Formula & Symmetry & Case & Theory & Remark & Result & expt. \\
\hline
tetragonal Na2 O4 Si1 Sr1 & I-42m & - & optB88-vdW & - & average electron effective mass 0.42 mₑ & - \\
rhombohedral B2 Ca1 O7 Sc2 & R32 & under an applied pressure of 2 GPa & HSE06 hybrid DFT & - & volume 15 Å3/atom & - \\
InGa3Te3S & P3m1 & - & TASK & - & theoretical minimum direct energy gap 1.559 eV & - \\
tetragonal ordered GaP0.2As0.8 & I-4m2 & - & r²SCANh & - & theoretical electronic band gap 1.7 eV & GaP0.2As0.8 (alloy, F-43m): band gap 1.62 eV (300 K) \\
cubic Mn-Fe-Pb compound Mn2FePb & F-43m & - & r2SCAN meta-GGA & not the ground state & formation energy 0.4 eV/atom & - \\
CrFe4Co & F-43m & on the lattice of CrFe4Pd & HSEsol & - & mean density of states in a window of roughly ±0.2 eV centred on E_F 0.662 states/eV per atom; spin polarization near the Fermi level -57.77 %; largest single-site spin moment (m_max) 3.567 μ_B & - \\
trigonal C1 Ge6 Sn1 & P3m1 & +1.5% uniaxial strain parallel to [0001] & r2SCAN meta-GGA & - & lowest Γ-point phonon frequency excluding acoustic modes (imaginary reported as negative) 46.13 cm-1 & - \\
B11 AgTi & - & - & r2SCAN meta-GGA & - & phonon resistivity ρ_ph perpendicular to c at T = 300 K 9.490 μΩ·cm; 300 K lattice-scattering resistivity along c 15.70 μΩ·cm; electron-phonon coupling parameter 0.181; electronic MFP λ_e (T = 300 K) 17.70 nm & - \\